Computed values

[PBE0] ScZnAlC₂ (P4̄m2, No. 115), at 3 GPa: calculated smallest direct gap = 2.151 eV
[HSEsol] Cd3Zn5S8 (P3m1), +2% uniaxial strain along [1-100]: calculated smallest direct gap = 2.184 eV
[HSEsol] TiSiC₂ (Cm, No. 8), at 6 GPa: calculated smallest direct gap = 1.654 eV
[DFT-r2SCAN] Al₄TeSe₂S, 2D sheet: calculated smallest direct gap = 1.998 eV
[HSE06@PBE] InGa₂AlO₆ (R3, No. 146): calculated smallest direct gap = 4.100 eV
[HSE06@PBE] CdZn₂O₃ (I4̄m2, No. 119), biaxially strained by -0.75% in the (001) plane: calculated smallest direct gap = 1.719 eV
[HSE06@PBE] Cd₄HgS₅ (P3m1, No. 156): calculated smallest direct gap = 1.468 eV
[MS2] HfO₂ (P4₂/nmc, No. 137): calculated smallest direct gap = 4.893 eV; vs observed: HfO2 (monoclinic, P21/c): smallest direct gap = 5.61 eV (powder, 300 K, diffuse reflectance)
[DFT-r2SCAN] KYS₂ (R3̄m, No. 166), at 3 GPa: calculated smallest direct gap = 3.385 eV
[DFT-PBE] ScNbO₄ (P4̄m2, No. 115): calculated smallest direct gap = 2.146 eV; vs observed: ScNbO4 (P2/c): optical gap = 4.8 eV (from a fit with excitons, not a Tauc plot, at room temperature, by diffuse reflectance, on a powder)
[HSE06@PBE] hexagonal La₂O₃ (P3̄m1, No. 164), at 3 GPa: calculated smallest direct gap = 5.876 eV; vs observed: La2O3 (C-form, Ia-3): optical gap = 5.6 eV (film, onset of strong absorption, UV absorption edge)
[DFT (LDA)] CdS₅ (Pmn2₁, No. 31): calculated smallest direct gap = 0.759 eV
[DFT (LDA)] wurtzite GaP (P63mc), at 1.5 GPa: calculated smallest direct gap = 1.322 eV; vs observed: GaP (P63mc): band gap = 2.19 eV (nanostructure, film, 10 K, photoluminescence excitation)
[DFT (LDA)] cubic Na₂WO₄, at 20 GPa: calculated smallest direct gap = 5.193 eV
[GW (G₀W₀@PBEsol)] Zr2HfTiO8 (P1), +1% biaxial strain in the (100) plane: calculated smallest direct gap = 4.816 eV
[rSCAN] CuAu-ordered Ga₂AsP (P4̄m2, No. 115): calculated smallest direct gap = 1.514 eV; vs observed: GaP0.5As0.5 (alloy, F-43m): smallest direct gap = 2.04 eV (polycrystal, 1e+17 carriers per cm³, 300 K, electroreflectance)
[revPBE] rhombohedral B4C (R-3m): calculated smallest direct gap = 1.469 eV; vs observed: band gap = 2.09 eV (boron carbide, exact stoichiometry not stated; later revised value)
[HSE06+D3(BJ)-ATM] ScZnAlO₄ (R3m, No. 160), ε_biax = -3% in the (0001) plane, all other strains zero: calculated smallest direct gap = 5.331 eV
[PBE+D3] Cd₂SSe (P3m1, No. 156): calculated smallest direct gap = 0.722 eV
[RPBE] spinel CdIn₂O₄, biaxially strained by -3% in the (110) plane: calculated smallest direct gap = 0.933 eV
[PBE+D3(BJ)] zhangpeishanite (BaFCl), biaxially strained by +1.6% in the (001) plane: calculated smallest direct gap = 5.477 eV
[DFT-PBEsol] InGaN₂ (P3m1, No. 156): calculated smallest direct gap = 0.160 eV; vs observed: In0.5Ga0.5N (alloy, wurtzite, P63mc): band gap = 1.75 eV (film, 295 K, optical absorption)
[HSE06@PBE] CaZrO₃ (P4mm, No. 99), same cell size and shape as PbZrO₃: calculated smallest direct gap = 5.536 eV
[DFT-HSE06] Cu₂In₂S₃Se (C2, No. 5): calculated smallest direct gap = 0.723 eV; vs observed: CuInSe0.5S1.5 (alloy, I-42d): band gap = 1.33 eV (film, 295 K, optical transmission)